DFT results

crystal; symmetry; system; method; remark; result; experiment
Zr4CuGa; I422; -; PET-OMAD-S (machine-learned potential); -; B0 100 GPa; -
TiIr2Ga; Fm-3m; on the lattice of MnIr2Ga; PET-OMat-S (machine-learned potential); -; min. optical phonon freq. at Γ (imag. as negative) 103.5 1/cm; -
Sc4HfNbCo6; I4/mmm; -; DFT-r2SCAN; -; V/N 15.5 Å³ per atom; -
Zr4N2SbS; P-6m2; -; DFT-PBEsol; -; V/N 15.7 Å³ per atom; -
Zr2AgCd; P4/mmm; on the lattice of Zr2AgZn; SOGGA; doubtful; density of electronic states g(E) within roughly 0.2 eV on either side of the Fermi level 1.021 states/eV per atom; -
MgZrTeO6; P312; +1% biaxial strain in the (11-20) plane; rSCAN; -; calculated minimum direct band gap 3.197 eV; -
Ga4AlInN2As4; P1; -; PBEsol+D3(BJ); -; density of electronic states g(E) within roughly 0.4 eV on either side of the Fermi level 0.057 states/eV per atom; -
VGeSi; I4mm; -; PET-OMAD-S (machine-learned potential); -; "Hill-averaged shear modulus GH 114.8 GPa; Hill-averaged Young's modulus 277.3 GPa; elastic stiffness c11 239.8 GPa; elastic stiffness c12 143.4 GPa; elastic stiffness c13 81.41 GPa; elastic stiffness c33 332.3 GPa"; -
CuNiGe4; R-3m; -; DFT (LDA); without LO-TO splitting; maximum zone-center phonon frequency (no LO-TO splitting) 206 1/cm; -
Ca3Hf2PbO9; P-3m1; -; PBEsol0; without LO-TO splitting; maximum zone-center phonon frequency (no LO-TO splitting) 885 1/cm; -
Pt5GaP; P4/mmm; -; DFT-HSE06; without LO-TO splitting; maximum zone-center phonon frequency (no LO-TO splitting) 356 1/cm; -
SrLa2Se2F4; I4/mmm; -; DFT-HSE06; -; min. optical phonon freq. at Γ (imag. as negative) 66.44 1/cm; -
In4N3As; P3m1; -2.4% uniaxial strain along [0001]; DFT-r2SCAN; -; min. optical phonon freq. at Γ (imag. as negative) 33.96 1/cm; -
PbTe2; I4/mcm; +6.75% shear strain between [110] and [001]; DFT-HSE06; -; "strain energy per atom 10.05 meV/atom; τ_shear 1.439 GPa"; -
CoCu4Sn; F-43m; -; DFT-PBEsol; not the ground state; V/N 12.9 Å³ per atom; -
FeSi; Pm-3m; +2% biaxial strain in the (001) plane; HISS; without LO-TO splitting; maximum zone-center phonon frequency (no LO-TO splitting) 315 1/cm; unstrained FeSi (cubic B20, P213): highest zone-centre phonon 454 cm⁻¹ (single crystal, 4 K, far-infrared reflectivity)